Computed values

With DFT (r2SCAN), we obtain for ScNb3C2P2 (P3m1) (-0.5% uniaxial strain along [1-100]) an average strain perpendicular to the loading direction of 0.126 %.

In experiments on TaC (NaCl type, Fm-3m), the Debye temperature is 616 K (calorimetric). With DFT (r2SCAN), we obtain for WC-type TaC a Debye characteristic temperature from elastic data of 466.4 K.

Experiment gives Pt2USi2 (P4/nmm) a volume of 17.07 Å³/atom (diffraction). With DFT (PBEsol), we obtain for Pt2USi2 (P4/nmm, No. 129) an average volume per atom of 16.9 Å^3/atom.

Calculations on BiAlMg2O6 (R3, No. 146) ((0001) biaxial strain, ε = +1.6%) with hybrid DFT (HSE06) yield an average volume per atom of 10.7 Å^3/atom.

Calculations on HfSiO4 (F-43m) (+2.4% uniaxial strain along [110], other dimensions held) with DFT (r2SCAN) yield an E_strain of 6.153 meV/atom and a uniaxial stress (tension positive) of 3.564 GPa.

Calculations on AlIr2Nb (Fm-3m, No. 225) with DFT (r2SCAN) yield an a of 6.250 Å, a mass density of 13.72 g/cc and a mean NN distance of 2.707 Å.

Calculations on RuZrSi (P-62m, No. 189) with WC yield a density of states within about 0.2 eV of the Fermi energy of 0.469 states/eV per atom.

Calculations on Al2Ga3P4As (R3m, No. 160) ((0001) biaxial strain, ε = +1%) with DFT (r2SCAN) yield an average electron effective mass of 0.36 m_0.

Calculations on IrB2 (Pmmn, No. 59) with DFT (LDA) yield a density of states within about 0.2 eV of the Fermi energy of 0.271 states/eV per atom.

With DFT (LDA), we obtain for SnSe (P21/m, No. 11) (remark: doubtful) an average electron effective mass of 0.12 m_0.

With DFT (r2SCAN), we obtain for RuAgRbCl6 (P312, No. 149) a net spin moment of 0.22 μB per atom.

With MACE-MPA-0 (machine-learned potential), we obtain for Co3PdSiGe3 (Cm, No. 8) a polycrystalline shear modulus in the Voigt-Reuss-Hill approximation of 49.44 GPa, a Hill-averaged Young's modulus of 132.2 GPa, a ν_VRH of 0.336, an aggregate compressional wave velocity VP of 5.011 km/s, an aggregate shear-wave velocity VS of 2.488 km/s and a Debye characteristic temperature from elastic data of 347.0 K.

With optB86b-vdW, we obtain for InAlGa6As7Sb (Cm, No. 8) (-1.5% strain applied along the [001] axis) a calculated band gap Eg of 0.26 eV.

With DFT (PBEsol), we obtain for Fe3Se3S (R-3m) (remark: doubtful) a stiffness matrix element C13 of 79.33 GPa, a stiffness matrix element C33 of 98.99 GPa, a stiffness matrix element C44 of 27.48 GPa, a maximum local spin moment of 1.885 Bohr magnetons, a ν_VRH of 0.371 and an aggregate compressional wave velocity VP of 4.224 km/s.

With hybrid DFT (HSE06), we obtain for AuRh2Ge (Fm-3m, No. 225) a calculated band gap Eg of 0.00 eV.

Calculations on Ru2V3 (P4/mmm, No. 123) ((110) biaxial strain, ε = +1%) with DFT (PBEsol) yield an average volume per atom of 13.2 Å^3/atom.